DFT results

At the DFT (PBE) level, the (010) titanium monosilicide surface [Cmmm] (slab thickness = 16.5 Å) shows a computed band gap of 0.00 eV. As measured, bulk TiSi (Pnma) has a band gap of 0 eV (metallic, no gap).
According to DFT (r2SCAN), ZrGe2SiO8 [Pmmm] has an E_form of -2.36 eV atom⁻¹.
According to rev-vdW-DF2, a 2D sheet of Ga3In3S2Se4 [Cm] (2 layers thick) has an ionization energy of 5.86 eV.
According to PET-OMat-S+D3(BJ) (machine-learned potential), a neutral vacancy on the Pt sublattice in PtV6Si [Pm-3] (32-atom cell, chemical potentials of the pure elements) has a defect formation energy of 4.98 eV.
According to DFT (PBE), the (110) B2 nickel monoaluminide surface (slab thickness = 10.2 Å) has a work function φ of 4.77 eV. Experimentally, the (110) surface of NiAl (Pm-3m) has a work function of 4.81 eV (CsCl structure (B2), (110) face, photoemission low-energy cutoff).
At the HSE03 level, Ga3InP2As2 [P1] shows a computed band gap of 1.48 eV.
According to PET-OMat-S+D3(BJ) (machine-learned potential), Br-site Se (next to 2 Hg) in HgCdBr4 [P-4m2] (1-in-16 doping, with +0.75% equibiaxial strain parallel to (001)) has a substitution energy of 1.77 eV.
According to DFT (PBE), neutral antisite Ir on the Mn sublattice in Mn2IrFe [Fm-3m] (supercell size: 32 atoms) has an average DOS within approximately ±0.4 eV of the Fermi level of 1.071 states/eV per atom, a near-EF spin polarization of 49.49 % and a largest local spin magnetic moment μ_spin of 2.720 μ_B.